Computed values

crystal & space group & system & functional & remark & result & lab value \\
\hline
rocksalt TiN & - & biaxially strained by +1% in the (001) plane & PET-OMAD-S (machine-learned potential) & - & energy relative to the unstrained structure 3.771 meV/atom; average in-plane stress (tensile positive) 6.323 GPa & - \\
tetragonal Ge$_{2}$PbSiN$_{4}$ & I$\bar{4}$, no. 82 & - & PET-OMAD-S (machine-learned potential) & without LO-TO splitting & top zone-centre optical mode 844 1/cm & - \\
Pb2ZrTiO6 & R3m & - & r2SCAN+rVV10 & doubtful: it includes the strain energy of another functional's geometry & ΔE relative to Pmm2 -4.82 meV/atom & - \\
GaTaS2Se2 & P2/m & - & PBE+D3(BJ) & - & mean Ta-site bond distance (CN = 6) 2.501 Å & - \\
orthorhombic gallium aluminum antimonide (Ga$_{6}$AlSb$_{7}$) & Imm2, no. 44 & under 6 GPa pressure & LAK & - & calculated band gap 0.99 eV & - \\
VMoCo2Si2 & P-4m2 & - & DFT (PBE) & - & V/N 13.7 Å3/atom & - \\
tetragonal rubidium potassium manganese fluoride (RbKMnF$_{4}$) & I4mm, no. 107 & biaxially strained by +3% in the (100) plane & DFT-LDA & - & orientationally averaged effective hole mass (harmonic average) 1.354 m_e; maximum spin magnetic moment on a single atom 4.877 μB & - \\
B2 CsBr & - & under 6 GPa pressure & DFT-LDA & - & V/N 29.8 Å3/atom & - \\
hexagonal SnSiC$_{2}$ & P6$_{3}$mc, no. 186 & +4.5% [1$\bar{1}$00]/[0001] shear strain & revPBE & - & calculated band gap 1.18 eV & - \\
Sc2BiAlO6 & R3 & - & GW (G0W0 from PBE) & - & calculated E$_{g}$^dir 3.749 eV & - \\
hexagonal indium gallium aluminum oxide (In$_{2}$GaAlO$_{6}$) & P$\bar{6}$m2, no. 187 & - & SevenNet-0 (machine-learned potential) & without LO-TO splitting & top zone-centre optical mode 669 1/cm & - \\
tetragonal potassium lanthanum titanium oxide (KLaTi$_{2}$O$_{6}$) & P4/mmm, no. 123 & relaxed from orthorhombic Amm2 & DFT (PBEsol) & - & V/N 11.8 Å3/atom & - \\
hexagonal IrCuAl$_{6}$ intermetallic & P$\bar{6}$m2, no. 187 & - & WC & - & N(E) within ~0.2 eV of E$_{F}$ 0.331 states/eV per atom & - \\
orthorhombic scandium ruthenium carbide (Sc$_{3}$RuC$_{4}$) & Immm, no. 71 & - & DFT (PBEsol) & - & a-axis lattice constant 3.283 Å; length of lattice vector b 4.465 Å; c-axis length 12.27 Å; density 5.246 g/cm3; mean nearest-neighbour (NN) spacing 1.871 Å; shortest bond length from C to its first coordination sphere 1.429 Å & a = 3.311, b = 4.489, c = 12.385 Å (293 K, X-ray diffraction, on the paper's own axes) \\
monoclinic Y$_{4}$AsO$_{4}$Cl & P2/m, no. 10 & - & DFT (PBE) & - & V/N 17.4 Å3/atom & - \\
beta-Si3N4 & P63/m & +0.75% biaxial strain in the (11-20) plane & PBE+D3(BJ) & - & orientationally averaged effective hole mass (harmonic average) 0.987 m_e; energy relative to the unstrained structure 1.677 meV/atom; average in-plane stress (tensile positive) 3.352 GPa & - \\
monoclinic AlB$_{2}$N$_{2}$P & Cm, no. 8 & - & PBE+D3(BJ) & - & formation energy -0.46 eV/atom & - \\
vanadium sulfide (VS$_{2}$) & - & 2D sheet, biaxially strained in plane by +2% & HSE06 hybrid DFT & - & VBM depth below vacuum 6.79 eV & - \\
BSb & - & 2D sheet & r2SCAN+D3(BJ) & - & electron affinity (EA) 4.21 eV & - \\
TaWNb2P4 & Amm2 & - & r2SCAN meta-GGA & - & density 9.027 g/cm3; mean nearest-neighbour (NN) spacing 2.496 Å; a-axis lattice constant 3.302 Å; length of lattice vector b 6.551 Å; c-axis length 11.47 Å; mean Nb-site bond distance (CN = 6) 2.524 Å & - \\
hexagonal hafnium zirconium nitride (Hf$_{3}$Zr$_{5}$N$_{8}$) & P$\bar{6}$m2, no. 187 & +1.5% strain applied along the [0001] axis & r2SCAN meta-GGA & - & N(E) within ~0.4 eV of E$_{F}$ 0.263 states/eV per atom; energy relative to the unstrained structure 4.042 meV/atom; uniaxial stress (tension positive) 7.410 GPa & - \\
hexagonal WCu$_{5}$ intermetallic & P6$_{3}$22, no. 182 & - & DFT (PBE) & - & N(E) within ~0.4 eV of E$_{F}$ 0.692 states/eV per atom & - \\
CdHgBeTe3 & P3m1 & -1.5% uniaxial strain along [1-100] & RPBE & - & orientationally averaged effective hole mass (harmonic average) 0.166 m_e & - \\
Ba2ZrTiO6 & Pmm2 & +1.5% uniaxial strain along [001], other dimensions held & DFT (PBEsol) & - & energy relative to the unstrained structure 1.770 meV/atom; uniaxial stress (tension positive) 3.049 GPa & - \\